Task: estimate the MACE-MPA-0 (machine-learned potential) result for Nb₃Cr₂Mo₄ [P-3m1].
Answer: Voigt–Reuss–Hill shear modulus 71.98 GPa, isotropic Young's modulus in the Voigt–Reuss–Hill (VRH) scheme 198.1 GPa, elastic stiffness constant C11 353.8 GPa, elastic stiffness constant C12 196.9 GPa, elastic stiffness constant C13 238.7 GPa and elastic stiffness constant C33 338.1 GPa

Task: estimate the DD-RSH-CAM result for CsAuHgTe2 [Cmme].
Answer: theoretical min. direct gap 2.136 eV

Q: What does BLYP give for NbCoPtAl [F-43m]?
A: The magnetic moment is 0.3 Bohr magnetons per atom.

Task: estimate the PET-MAD-S 1.6 (machine-learned potential) result for SrYF5 [Immm].
Answer: formation enthalpy -4.3 eV atom⁻¹

Task: estimate the PBEsol result for Sc6WO12 [R-3] (-2.4% biaxial strain in the (0001) plane) (remark: doubtful: two programs disagree under PBEsol).
Answer: strain energy Es 14.37 meV/atom

Task: estimate the r2SCAN result for Sn₃Si₂ [R3m] (+1.6% strain along [11-20], no Poisson relaxation).
Answer: average nearest-neighbor distance 2.582 Å, minimum first-shell coordination distance d_min of Sn 2.598 Å and distance from Sn to its farthest first-shell neighbor 2.854 Å

Q: What does LDA (VWN) give for SrZrSb [I4/mmm]?
A: The mean density of states in a window of roughly ±0.2 eV centred on EF is 0.971 states/eV per atom.

Q: What does PET-OMAD-S (machine-learned potential) give for La₄AgAuPb₄ [Cm]?
A: The bulk modulus B is 57 GPa.

Task: estimate the AM05 result for V₂GaGe [P6₃/mmc].
Answer: formation enthalpy 0.1 eV atom⁻¹

Q: What does PBEsol give for KSbTe₂ [R3m] (lattice fixed to that of RbSbTe₂)?
A: The elastic stiffness constant C33 is 40.35 GPa, the elastic stiffness constant C44 is 11.65 GPa, the VRH Poisson's ratio is 0.256, the longitudinal sound speed in the polycrystalline material is 2.923 km/s, the transverse acoustic velocity vT in polycrystalline form is 1.673 km/s and the θD^el is 166.9 K.

Task: estimate the PBEsol result for Pd₄Ni₃Sn₂ [C2/m].
Answer: mean density of states in a window of roughly ±0.2 eV centred on EF 0.792 states/eV per atom

Q: What does SevenNet-l3i5 (machine-learned potential) give for TaPt₂Pd [Pmmn] (+1.6% (001) biaxial strain)?
A: The mean atomic volume is 16 Å³/atom.

Task: estimate the r2SCAN result for Ga₄SbBi₃ [P-43m].
Answer: mean density of states in a window of roughly ±0.2 eV centred on EF 0.040 states/eV per atom

Q: What does HSE06 give for Mg₃LaZr₂ [P4/mmm]?
A: The mean density of states in a window of roughly ±0.2 eV centred on EF is 0.886 states/eV per atom.

Task: estimate the PBE0 result for CO₂ [P4₂/mnm] (at p = 6 GPa).
Answer: theoretical min. direct gap 10.06 eV

Task: estimate the BEEF-vdW result for Ru₃Cu₂Co₇ [P3m1] (remark: doubtful: it includes the strain energy of another functional's geometry).
Answer: formation enthalpy 0.2 eV atom⁻¹

Q: What does r2SCAN give for dhcp Al (+2.25% biaxial strain in (0001), no Poisson relaxation)?
A: The mean density of states in a window of roughly ±0.2 eV centred on EF is 0.365 states/eV per atom, the Fermi velocity averaged over the Fermi surface is 13.60 10⁵ m/s, the strain energy Es is 11.26 meV/atom and the ⟨σ∥⟩ (tension positive) is 4.442 GPa.

Q: What does r2SCAN+D3(BJ) give for Ga₅Al₃Se₅S₃ [P3m1] (at p = 6 GPa)?
A: The unit-cell edge length a is 3.583 Å, the cell length c is 29.84 Å, the density is 4.608 g cm⁻³, the average nearest-neighbor distance is 2.356 Å, the minimum first-shell coordination distance d_min of Al is 2.291 Å and the distance from Al to its farthest first-shell neighbor is 2.515 Å.

Q: What does r2SCAN give for Fe₂CoPt₂Ni₃ [Pmmm] (at p = 16 GPa)?
A: The theoretical energy band gap is 0.0 eV.

Task: estimate the r2SCAN result for Ca₃MgMo₄O₁₆ [C2].
Answer: theoretical min. direct gap 3.144 eV

Task: estimate the PBEsol result for Hf2Ir3CuSi4 [P-4m2].
Answer: elastic stiffness constant C33 293.1 GPa, elastic stiffness constant C44 52.18 GPa, VRH Poisson's ratio 0.401, longitudinal sound speed in the polycrystalline material 4.646 km/s, transverse acoustic velocity vT in polycrystalline form 1.889 km/s and θD^el 257.5 K

Q: What does SG4 give for MgHg₃SSe₃ [P3m1] (remark: without LO-TO splitting)?
A: The maximum zone-center phonon frequency (no LO-TO splitting) is 283 1/cm.

In experiments on Ta2O5 (Pmmm) at ambient pressure, the volume is 12.73 Å³/atom (diffraction).
Q: What does TM give for Ta₂O₅ [C2/m] (at p = 12 GPa)?
A: The mean atomic volume is 13 Å³/atom.

Q: What does r2SCAN give for AuPd₂CuSn₂ [P3m1]?
A: The formation enthalpy is -0.2 eV atom⁻¹.

Task: estimate the r2SCAN result for Y2Mn3CoGe4 [P-4m2].
Answer: magnetic moment 1.2 Bohr magnetons per atom

Task: estimate the r2SCAN-L result for MnAu₅ [Pmmn] (FM spin arrangement).
Answer: magnetic moment 0.7 Bohr magnetons per atom

Task: estimate the LDA result for CrNi₃S₄ [P-43m].
Answer: formation enthalpy -0.7 eV atom⁻¹

Task: estimate the v2-sregTM result for BeCd₄Te₅ [I-4].
Answer: CBM effective mass 0.12 m₀

Q: What does PBEsol give for K2PdS2 [Cmc21] (remark: doubtful)?
A: The harmonic mean of the directional hole effective masses is 1.454 m₀.

Task: estimate the TPSSh result for Ba₅Bi₂OSe [P4/mmm].
Answer: theoretical min. direct gap 0.987 eV and median photon energy hν for optical transitions 3.892 eV

Q: What does N12 give for HfCoGa₂ [Cmcm] (+2% biaxial strain in (100), no Poisson relaxation)?
A: The mean density of states in a window of roughly ±0.2 eV centred on EF is 0.468 states/eV per atom.

Task: estimate the PBEsol result for Li₂AgTaSeS₃ [P1].
Answer: formation enthalpy -0.7 eV atom⁻¹